First-principles data

- TlFeO2 (Ima2, orthorhombic): r2SCAN+U+rVV10 formation energy per atom -1.33 eV per atom
- potassium tetrafluoromanganate(III) (P-1, triclinic): r2SCAN+U+rVV10 density 3.52 g/cm3, energy above the convex hull of competing phases 62 meV/atom
- CdPdF4 (I4/mcm): r²SCAN density 6.24 g/cm3, energy above the convex hull of competing phases 25 meV/atom, cohesive energy (E_coh) 3.38 eV per atom
- α-bismuth triborate: HSEsol calculated electronic band gap 5.34 eV; vs observed: band gap = 4.55 eV (single crystal)
- pentalithium gallate (P-42m, tetragonal): r2SCANh atomic volume 9.0 Å³/atom; vs observed: Li5GaO4 (Pbca): volume = 9.60 Å³/atom (diffraction)
- MnPdCl6 (P-31c, trigonal): r2SCAN+U+rVV10 (remark: the magnetic order is undecided) magnetic moment 0.00 Bohr magnetons per atom
- LuTiO3 perovskite: r²SCAN atomic volume 11.2 Å³/atom
- Na3SbS4 (I-43m): HSE calculated minimum direct band gap 3.14 eV
- Cs2ReBr6 (Fm-3m, cubic): r²SCAN site magnetic moment (max.) 1.99 μB, net magnetization 0.00 T, energy of the lowest non-ferromagnetic order relative to the ferromagnetic state -8 meV per magnetic atom
- LuFe4Si2 (P42/mnm, tetragonal), no spin: r²SCAN atomic volume 12.6 Å³/atom
- zirconium dichloride (Pmmn, orthorhombic): r2SCAN+D4 formation energy per atom -1.92 eV per atom; vs observed: ZrCl2 (phase not stated): formation enthalpy = -124 kcal/mol
- Ho2ScInO6 (C2/m): the learned potential PET-OMat, at its own relaxed structure and not DFT's equilibrium volume predicted by a machine-learned interatomic potential 12.37 Å³/atom, formation energy ΔE_f with structures relaxed and evaluated by a machine-learned interatomic potential -3.010 eV per atom, MLIP energy above competing phases (MLIP-relaxed structures) 85 meV/atom
- KSrFe2O6 (Fm-3m, cubic): r²SCAN magnetic moment 0.78 Bohr magnetons per atom
- anti-K2NiF4-type Ba4As2O: r2SCAN+rVV10 calculated minimum direct band gap 0.94 eV
- H2SO4 (C2/c): r2SCAN+rVV10 density 2.24 g/cm3, energy above the convex hull of competing phases -31 meV/atom, cohesive energy (E_coh) 3.97 eV per atom
- CoPt3Se8 (P-3m1, trigonal): r2SCAN+rVV10 formation energy per atom -0.42 eV per atom